DFT results

With HSE06@PBE, we obtain for CdZn₂S₂Se (100) (space group I4̄m2) (4.0 Å film) a calculated band gap of 3.24 eV.
With SevenNet-0 (machine-learned potential), we obtain for Pt₆Si₂Ge (space group P6̄) a highest zone-centre vibration of the computed cell of 346.7 cm⁻¹.
With DFT (PBEsol), we obtain for a slab model of the (001) surface of WSi₂ (about 12 Å thick, with Ge for the outermost Si) a work function of 4.53 eV.
Calculations on YScN₂ (110) (space group P4/mmm) (7.0 Å film) with DFT (PBEsol) yield a mean distance to the nearest neighbour of 2.251 Å, a distance between the film's outermost nuclei of 4.740 Å and a shortest distance between two atoms of 2.164 Å.
With DFT-LDA, we obtain for Ag_Pd in Co₃Pd (space group Pmm2) (1 in 8) a lattice constant a of 2.541 Å, a lattice constant b of 4.038 Å, a lattice constant c of 4.395 Å, a mean distance from the doped site to its 12 nearest neighbours of 2.551 Å and a change in volume per atom of 0.448 %.
Calculations on Sr₂HfSnO₆ (100) (space group I4/m) (5.8 Å film) with hybrid DFT (HSE06) yield an ionization potential of 6.34 eV.
With DFT (r2SCAN), we obtain for Pt substituting for Ir in IrCo3Si4 (space group R3) (1 in 4) a lattice constant a of 6.344 Å, a lattice constant c of 7.809 Å, a mean distance from the doped site to its 13 nearest neighbours of 2.610 Å and a change in volume per atom of 0.330 %.
Calculations on a two-dimensional crystal of CrSiTe₃ (space group R3̄) (1 layer) with DFT (r2SCAN) (remark: doubtful: it includes the strain energy of another functional's geometry) yield a formation energy of -0.32 eV/atom.
Calculations on GdYN₂ (110) (space group P4/mmm) (9.8 Å film) with DFT (PBEsol) yield a work function of 2.90 eV.
Experimentally, WMoS2Se2 (alloy, P63/mmc) has an optical gap of 1.74 eV (nanostructure, UV-Vis absorbance). With GFN1-xTB (tight binding), we obtain for WMoS₂Se₂ (space group Pm) a calculated widest gap near the Fermi level of 0.970 eV and a calculated gap between filled and empty levels of 0.970 eV.
With PET-OMat-S (machine-learned potential), we obtain for ε-Lu₂S₃ (0001) (6.0 Å film) a surface energy of 0.88 J/m2.
Calculations on the (100) surface of CaSc2CO2 (space group I4/mmm) (5.9 Å film) with DFT (PBEsol) yield a work function of 2.53 eV.
With DFT (PBEsol), we obtain for TaW3 (space group Cmmm) a volume of 16.1 Å³/atom.
Calculations on neutral V_Sb in SbTe₂I (space group Pmma) (32-atom cell) with DFT (r2SCAN) yield a density of states within about 0.4 eV of the Fermi level of 0.406 states/eV per atom.
Calculations on MgZn (space group C2/m) with DFT (PBE) yield a density of states within about 0.2 eV of the Fermi level of 0.318 states/eV per atom and a mean Fermi velocity of 11.05 10⁵ m/s.
Calculations on the (110) surface of chalcopyrite MgSnAs2 (space group I-42d) (6.5 Å film) with DFT (PBEsol) yield a surface energy of 0.65 J/m2.
With DFT (PBEsol), we obtain for Ti₃CN₂ (space group C2/c) a density of states within about 0.4 eV of the Fermi level of 0.335 states/eV per atom.
With MACE-MPA-0 (machine-learned potential), we obtain for KCdSb (space group P4/nmm) a formation energy of -0.42 eV/atom.
With DFT (PBEsol), we obtain for TiSb2 (space group I4/mcm) a formation energy of -0.47 eV/atom.
Calculations on a neutral In vacancy (site 1 of 5) in In5AlN6 (space group P3m1) (36-atom cell, from the pure elements) with r²SCAN+D3(BJ) yield a formation energy of 6.79 eV.
Calculations on neutral Hᵢ in Mg₂TiSnO₆ (space group R3) (40-atom cell) with DFT (PBEsol) yield a largest shift of a host atom of 0.228 Å.
Calculations on orthorhombic NiGe (010) (7.0 Å film) with DFT (r2SCAN) yield a density of states within about 0.4 eV of the Fermi level of 0.520 states/eV per atom.
With DFT-LDA, we obtain for the (11-20) surface of MgZn2O3 (space group P3m1) (9.6 Å film) a surface energy of 1.36 J/m2.
Calculations on SnGe₂N₄ (space group P2₁/m) with DFT (PBE) yield a shortest distance between two atoms of 1.858 Å.
With DFT-LDA, we obtain for a two-dimensional crystal of BiSb₃S₂Te₄ an electron affinity of 4.59 eV.
Calculations on P_Si in SnSi₃C₄ (space group P4̄3m) (1 in 12) with DFT (PBEsol) yield a lattice constant a of 4.514 Å, a mean distance from the doped site to its 4 nearest neighbours of 1.840 Å and a change in volume per atom of -0.600 %.
Calculations on Ag₄AlIn₃ (space group P6̄m2) with PET-OMAD-S (machine-learned potential) yield a formation energy of 0.00 eV/atom.
With r²SCAN+SOC, we obtain for neutral V_Ta (site 2 of 2) in Hf₂Ta₃C₅ (space group Immm) (30-atom cell) a density of states within about 0.4 eV of the Fermi level of 0.195 states/eV per atom.
Calculations on Hf2SnSiO8 (space group Pm) with DFT (PBEsol) yield a volume of 11.2 Å³/atom.
Calculations on Ga_Al (site 1 of 2) in In₅Al₂P₇ (space group Cm) (1 in 6) with DFT (PBEsol) yield a substitution energy of 0.40 eV.
Calculations on AlGa₅As₆ (010) (space group Cm) (18.3 Å film) with DFT (PBE) yield an ionization potential of 4.98 eV.
Calculations on a neutral Li interstitial in In6Se5S (space group P1) (36-atom cell, from the pure elements) with PBEsol+D3 (remark: doubtful: it includes the strain energy of another functional's geometry) yield a formation energy of -0.81 eV.